Formula; Space group; Method; Remark; Result; observed
YSc2N3; I4/mmm; SevenNet-l3i5 (machine-learned potential); -; "Hill-averaged shear modulus G_H 122.3 GPa; E_VRH 296.7 GPa; C11 337.2 GPa; C12 84.25 GPa; C13 94.12 GPa; C33 333.0 GPa"; -
Al3PAsSb; P3m1; DFT-LDA; -; "Hill-averaged shear modulus G_H 38.47 GPa; E_VRH 97.69 GPa; C11 128.6 GPa; C12 44.15 GPa"; -
Ga3AlN2P2; P3m1; DFT (PBEsol); -; "Hill-averaged shear modulus G_H 62.46 GPa; E_VRH 158.7 GPa; C11 195.5 GPa; C12 70.46 GPa; C13 66.11 GPa"; -
CoPtSi2; Pmc2_1; SevenNet-l3i5 (machine-learned potential); -; "Hill-averaged shear modulus G_H 50.24 GPa; E_VRH 137.0 GPa; isotropic Poisson ratio (VRH) 0.364"; -
rock-salt ScN; Fm-3m; DFT (PBEsol); -; "Hill-averaged shear modulus G_H 165.8 GPa; E_VRH 392.4 GPa; C11 420.0 GPa; C12 99.99 GPa; C44 169.7 GPa; isotropic Poisson ratio (VRH) 0.183"; -
In2GaAlSb3As; Cm; PET-OMAD-S (machine-learned potential); -; "Hill-averaged shear modulus G_H 22.83 GPa; E_VRH 59.03 GPa; Γ-point frequency of the computational cell's topmost phonon branch 310.7 cm-1; formation energy referenced to the R3m phases of In2GaAlSb4 and In2GaAlAs4 26.99 meV atom⁻¹; isotropic Poisson ratio (VRH) 0.293; calculated Vickers hardness (empirical relation) 3.448 GPa"; -
SnGeSi10; Cm; DFT (PBEsol); -; "Hill-averaged shear modulus G_H 52.37 GPa; E_VRH 130.3 GPa; isotropic Poisson ratio (VRH) 0.244; calculated Vickers hardness (empirical relation) 7.908 GPa"; -
InGa2Sb3; I-4m2; DFT (PBEsol); -; "Hill-averaged shear modulus G_H 25.37 GPa; E_VRH 64.69 GPa; C11 85.39 GPa; C12 22.14 GPa; C13 36.22 GPa; C33 71.74 GPa"; -
ScZnAlO4; R3m; DFT (PBEsol); -; "Hill-averaged shear modulus G_H 32.13 GPa; E_VRH 90.59 GPa; C11 233.8 GPa; C12 205.7 GPa; C13 90.97 GPa"; -
In4AsP3; Cm; PET-OMat-S (machine-learned potential); -; "Hill-averaged shear modulus G_H 29.40 GPa; E_VRH 74.77 GPa; Γ-point frequency of the computational cell's topmost phonon branch 302.7 cm-1; formation energy referenced to the P63mc phases of InP and InAs 5.675 meV atom⁻¹"; -
Cd2HgZn2S5; R3m; Stillinger-Weber (force field); -; "Hill-averaged shear modulus G_H 35.12 GPa; E_VRH 91.61 GPa; C11 131.7 GPa; C12 53.86 GPa; C13 50.24 GPa; C33 130.4 GPa"; -
In2Ga3PAs4; R3m; PET-OMAD-S (machine-learned potential); -; "Hill-averaged shear modulus G_H 31.33 GPa; E_VRH 80.20 GPa; C11 108.2 GPa; C12 39.28 GPa; C13 32.45 GPa; C33 121.7 GPa"; -
Cu2InGaO4; P-3m1; SevenNet-0 (machine-learned potential); -; "Hill-averaged shear modulus G_H 31.35 GPa; E_VRH 87.44 GPa; C11 165.8 GPa; C12 93.89 GPa; C13 107.6 GPa; C33 380.6 GPa"; -
Ga8P6AsSb; Cm; GFN1-xTB (tight binding); -; "Hill-averaged shear modulus G_H 34.24 GPa; E_VRH 87.32 GPa; Γ-point frequency of the computational cell's topmost phonon branch 335.6 cm-1"; -
La4MnFe3Si4; I-42m; PET-OMat-S (machine-learned potential); -; "Hill-averaged shear modulus G_H 35.52 GPa; E_VRH 90.07 GPa; Γ-point frequency of the computational cell's topmost phonon branch 379.5 cm-1; formation energy referenced to the P4/nmm phases of LaFeSi and LaMnSi 9.179 meV atom⁻¹"; -
HfCl4; P2/c; optB88-vdW; -; "Hill-averaged shear modulus G_H 9.96 GPa; E_VRH 25.26 GPa"; -
NaLiMgC2O6; R3; DFT (PBE); -; "Hill-averaged shear modulus G_H 30.08 GPa; E_VRH 75.07 GPa; Γ-point frequency of the computational cell's topmost phonon branch 1414 cm-1; isotropic Poisson ratio (VRH) 0.248; longitudinal wave velocity of the polycrystalline aggregate 6.028 km/s; v_t (polycrystal) 3.491 km/s"; -
CdMg3O4; Pm; MACE-MPA-0 (machine-learned potential); -; "Hill-averaged shear modulus G_H 35.37 GPa; E_VRH 94.63 GPa; Γ-point frequency of the computational cell's topmost phonon branch 544.9 cm-1; isotropic Poisson ratio (VRH) 0.338; longitudinal wave velocity of the polycrystalline aggregate 6.080 km/s; v_t (polycrystal) 3.009 km/s"; -
Cs3RbAu7Sn2; R3m; PET-OMat-S (machine-learned potential); -; "Hill-averaged shear modulus G_H 11.01 GPa; E_VRH 29.64 GPa; Γ-point frequency of the computational cell's topmost phonon branch 163.7 cm-1; formation energy referenced to the R-3m phases of Cs4Au7Sn2 and Rb4Au7Sn2 1.318 meV atom⁻¹; isotropic Poisson ratio (VRH) 0.346; longitudinal wave velocity of the polycrystalline aggregate 2.388 km/s"; -
diamond cubic Si; Fd-3m; SCAN; -; "Hill-averaged shear modulus G_H 71.35 GPa; E_VRH 172.9 GPa; C11 174.0 GPa; C12 63.04 GPa; C44 84.45 GPa; isotropic Poisson ratio (VRH) 0.212"; shear modulus 63.7 GPa (300 K, sqrt(C44(C11-C12)/2) from single-crystal constants), Young's modulus 161 GPa (polycrystal), C11 165.6 GPa (298 K), C12 65 GPa (cubic, single crystal), C44 80 GPa (single crystal, 300 K), Poisson's ratio 0.23 (substrate, approximate)
YScN2; P4/mmm; PET-MAD-S 1.6 (machine-learned potential); -; "Hill-averaged shear modulus G_H 135.5 GPa; E_VRH 317.9 GPa; formation energy referenced to the Fm-3m phases of ScN and YN 103.1 meV atom⁻¹; isotropic Poisson ratio (VRH) 0.173; longitudinal wave velocity of the polycrystalline aggregate 8.187 km/s; v_t (polycrystal) 5.148 km/s"; -
In2Ga4P5As; Pm; PET-OMAD-S (machine-learned potential); -; "Hill-averaged shear modulus G_H 36.21 GPa; E_VRH 92.76 GPa"; -
Na6BiSbO8; P2; MACE-MPA-0 (machine-learned potential); -; "Hill-averaged shear modulus G_H 39.50 GPa; E_VRH 97.41 GPa; Γ-point frequency of the computational cell's topmost phonon branch 592.8 cm-1; isotropic Poisson ratio (VRH) 0.233; longitudinal wave velocity of the polycrystalline aggregate 4.918 km/s; v_t (polycrystal) 2.901 km/s"; -
In3GaP4; P-43m; PBEsol+D3; -; "Hill-averaged shear modulus G_H 35.13 GPa; E_VRH 91.08 GPa; formation energy referenced to the F-43m phases of InP and GaP 11.54 meV atom⁻¹; isotropic Poisson ratio (VRH) 0.296; calculated Vickers hardness (empirical relation) 5.304 GPa; longitudinal wave velocity of the polycrystalline aggregate 5.069 km/s"; -
CoPdNi; P3m1; MACE-MPA-0 (machine-learned potential); -; "Hill-averaged shear modulus G_H 87.51 GPa; E_VRH 227.3 GPa; C11 319.7 GPa; C12 139.2 GPa; C13 105.8 GPa; C33 351.6 GPa"; -
InSb; -; DFT (PBE); doubtful; "Hill-averaged shear modulus G_H 16.45 GPa; E_VRH 43.00 GPa; C11 52.73 GPa; C12 29.41 GPa; C44 20.72 GPa; isotropic Poisson ratio (VRH) 0.307"; shear modulus 22.1 GPa (isotropic average of measured elastic constants), Young's modulus 61.9 GPa (zincblende, isotropic polycrystal average), C11 67.2 GPa (single crystal, 298 K, adiabatic), C12 36.7 GPa (zincblende, 298 K), C44 30.2 GPa (cubic ZnS structure), Poisson's ratio 0.298 (isotropic average of measured elastic constants)
ZrTiGe2Si2; C2; PET-MAD-S 1.6 (machine-learned potential); -; "Hill-averaged shear modulus G_H 76.82 GPa; E_VRH 187.2 GPa; isotropic Poisson ratio (VRH) 0.219; longitudinal wave velocity of the polycrystalline aggregate 6.066 km/s; v_t (polycrystal) 3.640 km/s; θ_D from the mean sound velocity 473.3 K"; -
AlGa3SbAs3; R3m; GFN1-xTB (tight binding); -; "Hill-averaged shear modulus G_H 23.78 GPa; E_VRH 62.80 GPa; Γ-point frequency of the computational cell's topmost phonon branch 319.8 cm-1; formation energy referenced to the P-43m phases of Al4SbAs3 and Ga4SbAs3 -22.80 meV atom⁻¹; isotropic Poisson ratio (VRH) 0.321; calculated Vickers hardness (empirical relation) 3.590 GPa"; -
LuNiZnIn; F-43m; PET-OMat-S (machine-learned potential); -; "Hill-averaged shear modulus G_H 33.40 GPa; E_VRH 89.16 GPa; C11 112.8 GPa; C12 78.53 GPa; C44 52.07 GPa; isotropic Poisson ratio (VRH) 0.335"; -
W5S4Se2Te4; Cm; PET-OMat-S+D3(BJ) (machine-learned potential); -; "Hill-averaged shear modulus G_H 33.73 GPa; E_VRH 83.46 GPa; isotropic Poisson ratio (VRH) 0.237"; -
Ti2SiGe; Pmmm; PET-MAD-S 1.6 (machine-learned potential); -; "Hill-averaged shear modulus G_H 32.96 GPa; E_VRH 90.87 GPa"; -
CoPtGeSi; P2_1; MACE-MPA-0 (machine-learned potential); -; "Hill-averaged shear modulus G_H 35.56 GPa; E_VRH 98.75 GPa"; -